First-principles data

compound, symmetry, functional, theoretical band-gap energy [eV], experimental value
ZnAl2O4 spinel, "Fd-3m, No. 227", DD-r2SCANH with spin-orbit coupling, 7.8, -
PaCl4F, I4/m, DD-RSH-CAM with spin-orbit coupling, 6.3, -
tetragonal Cu2ZnSnS4, "I-42m, No. 121", DD-RSH-CAM with spin-orbit coupling, 1.6, -
monoclinic FeIr5, "C2/m, No. 12", DFT (r2SCAN), 0.0, -
corundum-type In2O3, R-3c, PBE0, 3.5, optical gap 3.7 eV (corundum (α))
MgVO3, Cmcm, hybrid DFT (HSE06), 4.0, -
monoclinic InTaO4, -, DD-RSH-CAM with spin-orbit coupling, 6.5, -
MgHgTe2, I-42d, an optimally tuned hybrid with spin-orbit coupling, 1.6, -
orthorhombic Ag2GeS3, "Cmc2_1, No. 36", hybrid DFT (HSE06), 1.6, "optical gap 2.04 eV (extrapolated as for an indirect gap, at an unstated temperature, by diffuse reflectance, on a polycrystalline sample)"
triclinic Cu2InAlSeS3, "P1, No. 1", DFT (r2SCAN), 1.0, -
monoclinic CsCuS3, "C2/c, No. 15", hybrid DFT (HSE06), 1.9, -
senarmontite (Sb2O3), -, HSE06+D3, 4.1, "optical gap 4.0 eV (roughly, for indirect transitions, at an unstated temperature, by optical measurements)"
trigonal BaAg2GeS4, "P3_121, No. 152", hybrid DFT (HSE06), 2.3, "BaAg2GeS4 (tetragonal, I-42m): band gap 2.12 eV"
Cs2NaGaF6, R-3m, hybrid DFT (HSE06), 8.6, -
tetragonal BaAg2F4, "I4_1/a, No. 88", evGW0, 4.8, -
Y4Al4O11, P1, DD-RSH-CAM with spin-orbit coupling, 3.4, -
tetragonal VBO4, "I-4, No. 82", hybrid DFT (HSE06), 4.5, -
hexagonal CsLa3Te4, "P6_3/mmc, No. 194", r2SCAN+rVV10, 0.0, -
trigonal Sr3Nb6O11, "P-3m1, No. 164", DD-RSH-CAM with spin-orbit coupling, 1.7, -
orthorhombic RbHfF5, "Cmce, No. 64", an optimally tuned hybrid with spin-orbit coupling, 12.2, -
hexagonal YMg3Ga2, "P6/mmm, No. 191", DFT (r2SCAN), 0.0, -
ZnTe, F-43m, PBE0, 2.8, band gap 2.26 eV (298 K)
orthorhombic Cd3ZnO4, "Pmn2_1, No. 31", G0W0 with spin-orbit coupling, 1.0, "Cd3ZnO4 (alloy, Fm-3m): optical gap 2.8 eV"
Y5Cd4Al, P4/mmm, DFT (r2SCAN), 0.0, -